A (0 1 0) slab of VGaO3 (space group Cmcm, No. 63) (12.1 Å thick film) was studied in PET-OMat-S (machine-learned potential) (remark: not the ground state), where its specific surface energy equals 0.77 J m⁻².
A (11-20) slab of ordered MnCoSi0.5Ge0.5 (space group P-6m2, No. 187) (6.0 Å thick film) was studied in DFT-LDA, where its WF equals 4.87 eV.
A slab model of the (110) surface of YZrZn2 (with a thickness of about 7 Å, orientation given in the ordered crystal's own axes) was studied in DFT (PBEsol), where its WF equals 3.68 eV.
Fe_Ir (next to 6 Sn and 3 U) in UIrSn (space group P-62m, No. 189) (dopant: Fe, 16.7%) was studied in DFT (r2SCAN) (remark: doubtful: a reported test of magnetic order or of stability may not show what is said of it), where its M_tot per cell equals 12.31 μB.
Y_Ca^{×} in CaYPd5Ge2 (space group P4/mmm, No. 123) (calculated in a cell of 36 atoms) was studied in DFT (r2SCAN), where its density of states N(E) averaged over approximately EF ± 0.4 eV equals 0.436 states/eV per atom.
Va_Sr^{×} (site 1 of 2) in Sr2LaInTe4 (space group P2/m, No. 10) (calculated in a cell of 32 atoms) was studied in DFT (r2SCAN), where its mean outward NN displacement Δr around the defect equals 0.152 angstrom and its maximum atomic displacement in the host lattice equals 0.233 angstrom.
S_P (site 2 of 3) in Al7P3AsSb3 (space group R3m, No. 160) (1 out of 9) was studied in r2SCAN50 (remark: doubtful), where its M_tot per cell equals 1 μB.
A (0 0 1) slab of Sc3GeTe2 (space group Fddd, No. 70) (12.0 Å thick film) was studied in hybrid DFT (HSE06), where its computed band gap equals 0.00 eV.
Ni_In in K2NaInBr4 (space group P2/m, No. 10) (1 out of 4) was studied in DFT (PBEsol), where its substitutional energy equals 2.33 eV.
A (1 0 0) slab of MgPtPd4 (space group Cmmm, No. 65) (7.8 Å thick film) was studied in HISS, where its computed band gap equals 0.00 eV.
Within PET-MAD-S 1.6 (machine-learned potential), a neutral C interstitial in Pt3Cu8 (space group C2/m) (33-atom cell, Pt-rich) is found to have a defect formation energy of 2.25 eV.
Within HISS, a (1 0 0) slab of LaZn4 (space group Cmcm, No. 63) (12.5 Å thick film) is found to have a computed band gap of 0.00 eV.
AgIn4 (space group I4/m, No. 87) was studied in r2SCAN+SOC, where its enthalpy of formation equals 0.04 eV/atom.
Within DFT-LDA, LiFeCl4 (space group I-4, No. 82) (remark: without LO-TO splitting) is found to have a maximum zone-center phonon frequency (no LO-TO splitting) of 385 cm^-1.
Within DFT (r2SCAN), MgVO3 (space group Cmcm, No. 63) is found to have a max. atomic spin moment ms of 1.025 μB.
Within DFT (PBEsol), the (10-11) surface of Sc4Ir2Pt (space group R-3m) (3.8 Å film) is found to have a density of states N(E) averaged over approximately EF ± 0.2 eV of 0.808 states/eV per atom.
A slab model of the (010) surface of TaMoSi (~12 Å slab cut parallel to the {100} planes of the tetragonal parent structure) was studied in hybrid DFT (HSE06), where its density of states N(E) averaged over approximately EF ± 0.2 eV equals 0.439 states/eV per atom.
Within hybrid DFT (HSE06), ordered Cd0.2Hg0.8S (space group I-4, No. 82) is found to have a computed band gap of 0.72 eV.
Mg_As in enargite (Cu3AsS4) (dopant: Mg, 12.5%) was studied in DFT (PBEsol), where its density of states N(E) averaged over approximately EF ± 0.4 eV equals 0.339 states/eV per atom.
Within DFT (r2SCAN), a (11-20) slab of HfV3C4 (space group R-3m, No. 166) (4.5 Å thick film) is found to have a specific surface energy of 3.32 J m⁻².
dinickel boride (space group Pnma, No. 62) was studied in r2SCAN+rVV10, where its density of states N(E) averaged over approximately EF ± 0.4 eV equals 0.572 states/eV per atom.
Within DFT (PBEsol), the (110) surface of LaSO (space group Cmce) (10.7 Å film) is found to have a computed band gap of 1.71 eV. In experiments on bulk LaSO (Cmce), the band gap is 2.56 eV (powder, diffuse reflectance).
P_Ga^{×} (site 1 of 5) in ordered Ga2.5Al0.5NP2 (space group Cm, No. 8) (36-atom cell, chemical potentials of the pure elements) was studied in hybrid DFT (HSE06) (remark: doubtful: it includes the strain energy of another functional's geometry), where its defect formation energy equals 3.05 eV.
Within mBEEF, the (010) surface of GeSi5 (space group P21/m) (7.7 Å film, hydrogen-capped) is found to have a CBM depth below vacuum of 3.54 eV.
Within WC, La substituting for Ba in BaHSI (space group P63mc) (1 in 8) is found to have a computed largest gap near EF of 3.464 eV and a computed HOMO-LUMO gap of 0.000 eV.
Within HSE06+D3, a 2D sheet of InRhF6 (space group C2/m, No. 12) (2L) is found to have an electron effective mass of 1.14 m0.
The (100) surface of KNaMoO2F4 (space group P4/nmm) (6.0 Å film) was studied in DFT (r2SCAN), where its CBM depth below vacuum equals 4.78 eV.
Within DFT (r2SCAN), Va_Si^{×} (6-fold site) in Fe2Si3 (space group P-3m1, No. 164) (silicon-rich, 30 atoms/cell) is found to have a defect formation energy of 1.38 eV.
SrCoSi (space group P4/nmm, No. 129) was studied in hybrid DFT (HSE06), where its computed band gap equals 0.00 eV.
Within WC, Y3Pt2Ni (space group P4/mmm, No. 123) is found to have a density of states N(E) averaged over approximately EF ± 0.4 eV of 0.591 states/eV per atom.
Within DFT (r2SCAN), Sb_Te (next to 6 Pb) in Pb2CdSeTe2 (space group P3m1, No. 156) (1 out of 8) is found to have an a-axis length of 4.411 angstrom, a unit-cell parameter c of 10.81 angstrom, a ⟨d⟩ from the doped site to its 6 NNs of 3.137 angstrom and a per-atom volume change ΔV/V0 of -0.852 %.
Ca2Pt2In (space group C2/c) was studied in hybrid DFT (HSE06), where its density of states N(E) averaged over approximately EF ± 0.4 eV equals 0.304 states/eV per atom.